Calculated properties

TiCr2B4 [Immm], no spin
functional: r²SCAN
modulus of elasticity in shear: 237 GPa
Young's modulus: 560 GPa

orthorhombic Co3 Ir1 Pd2 [Amm2]
functional: r²SCAN
modulus of elasticity in shear: 74 GPa
Young's modulus: 199 GPa

tetragonal Ge1 O3 Zn1 [P4/mbm]
functional: r²SCAN+rVV10, with faces that a learned potential relaxed and DFT didn't
nanoparticle formation energy ΔE_f at a size of 5 nm, using slab models relaxed only with a machine-learned interatomic potential: -1.581 eV per atom

orthorhombic C5 Hf1 Sc1 W3 [Pmm2]
functional: r²SCAN
ρ: 12.65 g/cm3
E_compound − E_competing phases: 14 meV/atom
E_coh: 7.70 eV per atom
density of states at the Fermi level: 0.33 per eV per atom

tetragonal As4 Br2 F4 Ir4 Sr5(001) slab [I4/mmm]
functional: r²SCAN
E_vac − E_F: 4.07 eV

triclinic O6 Pa2 Sn1 [P-1]
functional: r²SCAN
volume per atom: 14.4 Å^3/atom

trigonal C14 Ge1 Si13 [P3]
functional: r²SCAN+rVV10
formation energy: -0.27 eV per atom

Ti4GaPb2C2 [P63/mmc]
functional: r²SCAN
volume per atom: 17.1 Å^3/atom

Cs3LaF6 [Ia-3], compare: mixture
functional: GGA-PBEsol
PBEsol equilibrium volume: 26.76 Å^3/atom
E_form at the PBEsol level: -3.264 eV per atom

monoclinic Mg1 N4 Si2 Zn1 [Pc]
functional: HSE
formation energy: -1.07 eV per atom

orthorhombic Ba3 Cu2 In1 O5 Sc1 Te2 [Cmce]
functional: HSE
volume per atom: 18.9 Å^3/atom

Hf7Ir2Te2 [Imm2]
functional: r²SCAN
formation energy: -0.69 eV per atom

tetragonal S4 Si1 Sn2 [I-42d]
functional: r²SCAN+rVV10
ρ: 3.47 g/cm3
E_compound − E_competing phases: 114 meV/atom
E_coh: 3.95 eV per atom
experimental value: S4 Si1 Sn2 (monoclinic, P21/c): density 3.869 g/cm³ (X-ray density)

monoclinic As1 Rh2 Sn1(010) slab [P21/c]
functional: RPBE
remark: on (010), next to Rh
activation barrier E_a for dissociating gaseous H2 on the surface, calculated with the RPBE functional: 0.20 eV
E_TS for H2 dissociation in RPBE: 0.20 eV
final-state energy E_FS for H2 dissociation (adjacent fragments, RPBE): 0.09 eV

trigonal C1 F2 Y2 [P-3m1]
functional: a fit to the RPA's screening (on r²SCAN's bands)
range-separation parameter μ: 1.36 Å⁻¹

NaTlO2 [R-3m]
functional: HSE
net spin moment: 0.00 Bohr magnetons per atom

orthorhombic Al1 C4 Zr6 [Cmcm]
functional: r²SCAN
ρ: 6.10 g/cm3
E_compound − E_competing phases: 25 meV/atom
E_coh: 7.05 eV per atom

tetragonal As2 O5 Ti1 [P-421m], Vac(O)× center
functional: HSE
total magnetic moment change ΔM upon vacancy formation: 0.00 Bohr magnetons

NiAlCrO4 [Imma]
functional: r²SCAN+U
modulus of elasticity in shear: 103 GPa
Young's modulus: 267 GPa

La4ZrN5 [C2/m]
functional: r²SCAN
average surface energy γ_avg of the Wulff particle: 0.80 J m-2
Wulff area fraction of the main facet family: 36 %
flatness of the crystal's equilibrium form: 1
elongation of the Wulff shape: 1.12
sphericity of the equilibrium crystal shape: 0.90
energy of formation of a 5 nm nanocrystal: -1.484 eV per atom

Bi2Te3-type In2Te3(0001) slab
functional: r²SCAN+rVV10
E_vac − E_F: 5.54 eV

tetragonal As3 Rb1 Zn4 [P4/mmm]
functional: HSE
computed minimum direct energy gap: 0.72 eV
computed band gap in the presence of spin-orbit coupling: 0.61 eV
experimental value: band gap 0.58 eV (polycrystal, Arrhenius fit of intrinsic resistivity above 595 K)

tetragonal Al2 La1 Ni3 [P4/nmm]
functional: r²SCAN
remark: the magnetic order is undecided
net spin moment: 0.05 Bohr magnetons per atom

monoclinic La4 O10 [C2/m]
functional: r²SCAN
K_0: 41 GPa